crystal & space group & system & functional & remark & result & experimental value \\
\hline
Ca3V2O8 & C2/m & - & r2SCAN & - & equilibrium morphology flatness 1.133; largest {hkl} Wulff area fraction 22 %; area-weighted mean surface energy from the Wulff construction 0.72 J m-2; formation energy of a 5 nm nanoparticle -3.003 eV per atom; sphericity of the equilibrium crystal shape 0.94 & - \\
monoclinic Nd$_{2}$AlGe$_{2}$As$_{4}$ & #12 & - & r2SCAN & - & mass per unit volume 6.06 g/cm^3; energy relative to competing phases 423 meV atom⁻¹; electronic density of states at the Fermi level N(E$_{F}$) 0.20 per eV per atom & - \\
hexagonal Ba$_{3}$GaN$_{3}$ (barium gallium nitride) & #176 & - & r2SCAN+rVV10 & - & volume 22.4 Å^3/atom & - \\
NdIr2B2 & Fddd & - & r2SCAN & 4f levels left out & computed energy band gap 0.00 eV & - \\
L12 zirconium trialuminide & #221 & - & r2SCAN+rVV10 & - & B$_{0}$ 113 GPa & - \\
triclinic Ag$_{4}$TeSe$_{5}$(101) surface & #1 & - & r2SCAN & perhaps lowered by a distortion & surface energy γ 0.23 J m-2 & - \\
orthorhombic FeIr$_{3}$O$_{8}$ (iron iridium oxide) & #71 & - & r2SCAN & - & elastic shear modulus 97 GPa; Young's modulus 258 GPa & - \\
Bi3GeS6 & R-3 & - & r2SCAN+rVV10 & - & mass per unit volume 5.79 g/cm^3; energy relative to competing phases 103 meV atom⁻¹; energy of cohesion 3.32 eV per atom & - \\
cubic RhSb$_{3}$ (rhodium triantimonide) & #204 & (100) facet & r2SCAN+rVV10 & - & surface energy γ 1.12 J m-2 & - \\
orthorhombic intermetallic Ta$_{2}$Ni$_{3}$Ru$_{3}$ & #47 & - & r2SCAN & - & volume 13.3 Å^3/atom & - \\
rhombohedral CdIn$_{4}$As$_{4}$Se & #160 & - & r2SCANh & - & volume 28.3 Å^3/atom & - \\
tetragonal Ti$_{2}$CuSb$_{3}$ (titanium copper antimonide) & #115 & - & PBEsol & - & volume 19.1 Å^3/atom & volume = 22.18 Å³/atom (diffraction) \\
monoclinic SnXe$_{7}$I$_{8}$F$_{56}$ & #12 & - & r2SCAN+rVV10 & - & volume 16.1 Å^3/atom & - \\
tetragonal Sr$_{5}$Cu$_{2}$O$_{8}$ (strontium copper oxide) & #139 & (101) facet & r2SCAN & on (101), next to O and Sr & E$_{FS}$(H$_{2}$ dissociation, adjacent fragments, r²SCAN) -0.29 eV & - \\
tetragonal Ti$_{2}$Pd$_{9}$Sb (titanium palladium antimonide) & #123 & (001) facet & r2SCAN & - & energy of hydrogen adsorption with the regularized-restored SCAN (r²SCAN) functional -0.50 eV & - \\
Bi7AuGe8Te20 & Cm & (223) surface & r2SCAN+rVV10 & perhaps lowered by a distortion & surface energy γ 0.37 J m-2 & - \\